{"formula": "ZnPt2Si2", "sg": "C2/m", "case": "keeping the MgPt2Si2 lattice", "xc": "HSE06", "calculated band gap [eV]": 0.00}
{"formula": "SO2", "sg": "P21", "case": "at 6 GPa", "measured": "SO2 (Aea2) at ambient pressure: highest zone-centre phonon 1322 cm⁻¹ (infrared absorption)", "xc": "r²SCAN+D3(BJ)", "remark": "without LO-TO splitting", "highest Γ-point phonon frequency [cm⁻¹]": 1298}
{"formula": "CoNiSn2", "sg": "P-3m1", "xc": "r2SCAN", "theoretical density [g/cm3]": 8.750, "mean NN distance [angstrom]": 2.569, "a [angstrom]": 3.897, "unit-cell parameter c [angstrom]": 5.124, "Ni-site bond length averaged over the 8 nearest neighbours [angstrom]": 2.591}
{"formula": "Ba3GeSn2O9", "sg": "P-3m1", "xc": "SevenNet-0 (machine-learned potential)", "compression modulus [GPa]": 135}
{"formula": "BaAs2B2O7", "sg": "R32", "case": "on the lattice of BaSb2B2O7", "xc": "B1WC", "calculated lowest direct band-gap energy E_dir [eV]": 5.457}
{"formula": "NbVN", "sg": "P4/nmm", "xc": "HSE06", "cell volume per atom [Å³ per atom]": 11.4}
{"formula": "Sc2InGaN4", "sg": "P2/m", "xc": "r2SCAN", "theoretical density [g/cm3]": 6.072, "mean NN distance [angstrom]": 2.224, "a [angstrom]": 5.417, "unit-cell parameter b [angstrom]": 3.201, "unit-cell parameter c [angstrom]": 5.538, "β (conventional cell) [degrees]": 109.8}
{"formula": "Mn2Fe2PdPt", "sg": "P2/m", "xc": "HSE06", "remark": "not the ground state", "net magnetic moment μ [Bohr magnetons per atom]": 2.54}
{"formula": "Bi2O2S", "sg": "P-3m1", "case": "+2% biaxial strain in the (0001) plane", "xc": "PET-OMat-S (machine-learned potential)", "frequency of the lowest Γ-point optical mode (negative values denote imaginary frequencies) [cm⁻¹]": 59.27}
{"formula": "Ag4TiTeS3", "sg": "Cm", "xc": "PET-OMat-S (machine-learned potential)", "isotropic shear modulus μ (Hill approximation) [GPa]": 14.37, "Hill-averaged Young's modulus [GPa]": 38.41, "highest phonon frequency at q = 0 for the cell used in the calculation [cm⁻¹]": 376.4, "formation energy referenced to the I-42m phases of Ag4TiTe4 and Ag4TiS4 [meV atom⁻¹]": 3.996, "Hill-averaged Poisson ratio": 0.336, "aggregate compressional wave velocity V_P [km s⁻¹]": 3.305}
{"formula": "HfNi5", "sg": "Cmmm", "xc": "SevenNet-0 (machine-learned potential)", "formation energy per atom [eV/atom]": -0.33}
{"formula": "SrCdBiF", "sg": "P4/nmm", "case": "+2% [110] uniaxial strain", "xc": "HSE06", "cell volume per atom [Å³ per atom]": 25.0}